TaWS4, sheet, +3.6% biaxial strain in its plane
functional: WC
N(E) within ~0.2 eV of EF: 0.369 states/eV per atom

Bi2PbSn (No. 160)
functional: LDA
ΔHf: 0.1 eV/atom

O3PdSe, 2D form, +1.5% biaxial strain in its plane
functional: PBEsol
mean nearest-neighbour distance: 1.788 Å
thickness d from the bottommost to the topmost atom: 3.883 Å
distance from palladium to the closest atom in its first coordination shell: 2.011 Å
maximum first-shell Pd–neighbour separation r_max: 2.011 Å

In2N5Sc2Y (No. 44)
functional: SevenNet-l3i5 (machine-learned potential)
shear modulus (VRH average): 89.88 GPa
Hill-averaged Young's modulus: 228.8 GPa
Poisson's ratio (Voigt–Reuss–Hill average): 0.273
vL (polycrystal): 6.819 km s⁻¹
isotropic aggregate VS: 3.813 km s⁻¹
Debye temperature from elastic wave velocities: 539.5 K

ordered Sn0.5Si0.5O2 (No. 5)
functional: r²SCAN
computed energy gap: 3.7 eV

MgCd3Zn2S6 (P3m1)
functional: PBEsol
computed energy gap: 1.4 eV

N5NbTi2Zr2 (No. 12), -3% biaxial strain in the (001) plane
functional: PBEsol
average volume per atom: 10 Å³/atom

CoNiRu (No. 12)
functional: r²SCAN
average volume per atom: 12 Å³/atom

AlGa2InO6 (No. 146), R3 order with 100% unlike pairs
functional: PBE0@PBE
computed energy gap: 5.0 eV

cubic CaO3Ti
functional: PBE
average volume per atom: 12 Å³/atom
measured: CaO3Ti (Pnma): volume 11.18 Å³/atom (diffraction)

ZnHg3Te4 (Cm)
functional: Stillinger-Weber (force field)
remark: without LO-TO splitting
top zone-centre optical mode: 254 1/cm

HfO6Sr2Ti (No. 87), +2.4% biaxial strain in the (110) plane, other dimensions held
functional: PBEsol
average in-plane stress (tensile positive): 9.318 GPa